Computed values

[hybrid DFT (HSE06)] Ra₂CuV₂F₁₂ in No. 1: theoretical band-gap energy = 3.36 eV
[hybrid DFT (HSE06)] BaPoTeO₆ in No. 149: theoretical band-gap energy = 4.01 eV
[hybrid DFT (HSE06)] Ge4Sb2Te7 in R-3m: theoretical band-gap energy = 0.54 eV
[hybrid DFT (HSE06)] ScV(PO₄)₂ in No. 12: theoretical band-gap energy = 3.44 eV
[r2SCAN+U] MgMnTeO₆ in No. 163: theoretical band-gap energy = 2.70 eV
[hybrid DFT (HSE06)] SnVI₄ in No. 12: theoretical band-gap energy = 2.57 eV
[DFT (r2SCAN)] Y₂GeO₄(CO₃) in No. 2: theoretical band-gap energy = 5.02 eV
[hybrid DFT (HSE06)] Ca₂ZnO₃ in No. 36: theoretical band-gap energy = 4.07 eV
[hybrid DFT (HSE06)] CuAuSe₂S₂ in No. 11: theoretical band-gap energy = 0.67 eV
[DFT (r2SCAN)] YbPd₅Al₂ in No. 139: theoretical band-gap energy = 0.00 eV
[hybrid DFT (HSE06)] BiNiO3 in R-3: theoretical band-gap energy = 0.00 eV; vs measured: BiNiO3 (triclinic distorted perovskite, P-1): band gap = 1.1 eV (powder, soft X-ray emission and absorption)
[DFT (r2SCAN)] Sr3HfGe2O9 in P-3m1: theoretical band-gap energy = 3.21 eV
[hybrid DFT (HSE06)] PbAc₂Br₂ in No. 166: theoretical band-gap energy = 0.70 eV
[DFT (r2SCAN)] Ti₆ZnGa₂ in No. 12: theoretical band-gap energy = 0.00 eV
[DFT (r2SCAN)] B33 HfPt in Cmcm: theoretical band-gap energy = 0.00 eV
[hybrid DFT (HSE06)] C₂₈H₁₀F₁₀ in No. 2: theoretical band-gap energy = 3.20 eV
[r2SCAN+rVV10] Cs₄Pb₃Cl₁₀ in No. 139: theoretical band-gap energy = 2.59 eV
[hybrid DFT (HSE06)] Dy₄Si₂O₇S₃ in No. 141 (remark: 4f levels left out): theoretical band-gap energy = 3.61 eV
[r2SCAN+U+rVV10] CuNpCl₆ in No. 12: theoretical band-gap energy = 0.82 eV
[hybrid DFT (HSE06)] Bi₄Po₂O₉Br₂ in No. 99: theoretical band-gap energy = 2.75 eV
[hybrid DFT (HSE06)] La₁₁V₁₂O₃₆ in No. 1: theoretical band-gap energy = 1.58 eV
[hybrid DFT (HSE06)] CsCuO in Cmcm: theoretical band-gap energy = 2.20 eV
[r2SCAN+U+rVV10] MnAl2I6Cl2 in C2/m: theoretical band-gap energy = 3.33 eV
[hybrid DFT (HSE06)] CaFe₂SnO₆ in No. 146: theoretical band-gap energy = 3.57 eV